According to HSE06, Rb8I3Br4 (C2/m) has a theoretical least direct gap of 0.74 eV and a theoretical band gap with spin-orbit coupling of 0.49 eV.

In the lab, ZnO (P63mc) shows a band gap of 3.4 eV and a band gap of 3.2 eV (wurtzite). At the GW (G₀W₀@r²SCAN) level, B4 ZnO shows a theoretical least direct gap of 3.14 eV, a theoretical band gap with spin-orbit coupling of 3.12 eV and a theoretical least direct gap with spin-orbit coupling of 3.12 eV.

In experiments on BaCuSF (P4/nmm), the band gap is 3.2 eV (optical measurement). According to GW (G₀W₀@r²SCAN), BaCuSF (P4/nmm) has a theoretical least direct gap of 3.15 eV, a quasiparticle weight at valence top of 0.73, a quasiparticle weight at conduction bottom of 0.80, a theoretical band gap with spin-orbit coupling of 3.13 eV and a theoretical least direct gap with spin-orbit coupling of 3.13 eV.

According to G₀W₀@r²SCAN, K2CuNbS4 (Fddd) (on the r2SCAN+rVV10 structure) has a theoretical least direct gap of 3.66 eV.